Task: estimate the LDA result for WMoS2Se2 (Cm).
Answer: calculated minimum direct band gap 1.314 eV
Experiment gives WMoS2Se2 (alloy, P63/mmc) an optical gap of 1.74 eV (nanostructure, UV-Vis absorbance).